1. AgCuO2 in Pmmm: HSE06 hybrid DFT (remark: doubtful: the run may have ended in a false, metastable or unconverged electronic or spin state) density of states within about 0.2 eV of the Fermi energy 0.343 states/eV per atom, mean magnitude of the group velocity on the Fermi surface 3.247 10⁵ m/s
2. LaAsTe in P4/nmm: r2SCAN meta-GGA density of states within about 0.2 eV of the Fermi energy 0.333 states/eV per atom
3. TiNi3 in Fmmm: vdW-DF3-opt2 average volume per atom 11.5 Å³/atom [experiment: TiNi3 (P63/mmc): volume = 11.67 Å³/atom (diffraction)]
4. GaAlP2 in R3m, at 1.5 GPa: SevenNet-l3i5 (machine-learned potential) average volume per atom 20.4 Å³/atom
5. hafnium dioxide in Pca2₁, sheared by +1.2% between the [100] and [010] axes: HSE06 hybrid DFT computed lowest direct bandgap 6.251 eV [experiment: unstrained HfO2 (phase not stated): smallest direct gap = 5.9 eV]
6. Zr₂Al in I4/mcm: DFT-LDA E_f -0.32 eV per atom
7. Y₂Rh in Fm-3m: r2SCAN meta-GGA (remark: doubtful: this method may have relaxed the cell to another structure than the given one; without LO-TO splitting) highest phonon wavenumber at q = 0 (without LO–TO splitting) 188 cm⁻¹
8. Ca₂SnTe₃ in Immm: DFT (PBEsol) (remark: doubtful) average high-frequency dielectric constant 12.44, n_avg (long-wavelength limit, mean over directions) 3.527
9. NaTlSe₃ in Cm: HSE06 hybrid DFT computed Eg 1.09 eV
10. MgBePN₃ in Cm: sX-LDA computed Eg 4.98 eV
11. Ag₂ZnSiS₂Se₂ in Fmm2, in the Ag₂ZnGeS₂Se₂ lattice: DFT (PBEsol) min. optical phonon freq. at Γ (imag. as negative) 43.19 cm⁻¹
12. Hf₂W₂CN₂ in Imm2: r2SCAN meta-GGA mass density 14.92 g/cm³, mean nearest-neighbour distance 2.172 Å, unit-cell edge length a 4.371 Å, lattice constant b 4.432 Å, cell length c 8.785 Å, average W-site bond length (first coordination sphere) 2.217 Å
13. Ni₂MnCu in C2/c: HISS (remark: not the ground state) density of states within about 0.4 eV of the Fermi energy 0.265 states/eV per atom, spin polarisation near the Fermi level -16.46 %, maximum spin magnetic moment on a single atom 4.388 μB
14. AgAuAlGaSe₄ in I-4: DFT (PBEsol) highest zone-center phonon frequency of the computed cell 337.1 cm⁻¹
15. Ba₂SrSc in P4mm: rev-vdW-DF2 E_f 0.21 eV per atom
16. Cu₂ZnZrSe₄ in I-42m: DFT (PBEsol) min. optical phonon freq. at Γ (imag. as negative) 44.49 cm⁻¹
17. 2H-vanadium(IV) telluride in P6₃/mmc, in the MoTe₂ lattice: r2SCAN+rVV10 magnetization M 0.33 μB/atom
18. MgSnPAs in R3m, in the CdSnPAs lattice: r2SCAN meta-GGA mean nearest-neighbour distance 2.532 Å, mean Mg-site bond distance (CN = 4) 2.583 Å
19. Ca₂AuAg in P4/mmm: DFT-LDA density of states within about 0.2 eV of the Fermi energy 0.644 states/eV per atom, mean magnitude of the group velocity on the Fermi surface 6.580 10⁵ m/s
20. WZrTi₂N₄ in Pmm2: r2SCAN meta-GGA average volume per atom 10.2 Å³/atom
21. Ta4WRu3 in P4/mmm: mBEEF density of states within about 0.2 eV of the Fermi energy 0.876 states/eV per atom
22. CoAu₃ in P4/mmm: MACE-MPA-0 (machine-learned potential) (remark: not the ground state) G_Hill 31.85 GPa, Hill-averaged Young's modulus 89.02 GPa, elastic stiffness constant C11 186.3 GPa, elastic stiffness constant C12 113.2 GPa, elastic stiffness constant C13 133.6 GPa, elastic stiffness constant C33 166.4 GPa
23. TiAgAl₂ in P4mm: PET-OMat-S (machine-learned potential) G_Hill 28.68 GPa, Hill-averaged Young's modulus 78.59 GPa, elastic stiffness constant C11 151.4 GPa, elastic stiffness constant C12 61.23 GPa, elastic stiffness constant C13 93.73 GPa, elastic stiffness constant C33 109.2 GPa
24. InGa₂PBi₂ in P3m1: DFT-LDA average volume per atom 28.6 Å³/atom
25. Rb₂K₂BeAs₂ in R-3m: DFT (PBEsol) Debye temperature (elastic) 156.7 K
26. NbMo in Pm-3m: r2SCAN-L density of states within about 0.2 eV of the Fermi energy 0.610 states/eV per atom, mean magnitude of the group velocity on the Fermi surface 8.012 10⁵ m/s
27. AuIn₂ in P4/nmm: r2SCAN meta-GGA E_f -0.07 eV per atom [experiment: AuIn2 (Fm-3m): formation enthalpy = -18 kcal/mol (298.15 K)]
28. Ir₃Pb₂Al in P4/mmm: DFT (PBEsol) B0 170 GPa
29. HfSSe in P3m1, (0001)-plane biaxial strain: -2.4%: PBE0-1/3 computed lowest direct bandgap 2.863 eV
30. InAlSTe in Pm, (001)-plane biaxial strain: -1%: r2SCAN0 computed Eg 1.72 eV
31. magnesium sulphide in Pmmn: DFT (PBEsol) min. optical phonon freq. at Γ (imag. as negative) 53.69 cm⁻¹, orientation-averaged phonon thermal conductivity at 300 K 8.772 W/mK, κl,avg (300 K, no isotope scattering) 8.954 W/mK
32. HfPdGeSi in Pmn2₁: HSE06 hybrid DFT (remark: without LO-TO splitting) highest phonon wavenumber at q = 0 (without LO–TO splitting) 362 cm⁻¹